DFT results

Calculations on Ru4B in P63/mmc with r²SCAN yield an average volume per atom of 12.3 Å³/atom. When PtSi (Pnma) is measured, the volume is 14.79 Å³/atom (diffraction). With r²SCAN, we obtain for MnP-type platinum silicide an average volume per atom of 15.1 Å³/atom. Calculations on NbSbSe$_{4}$ in P2$_{1}$/m with r2SCAN+rVV10 yield an average volume per atom of 25.3 Å³/atom. With r2SCAN+rVV10, we obtain for Sn$_{2}$ZnAs$_{2}$ in I4$_{1}$/amd an average volume per atom of 27.0 Å³/atom.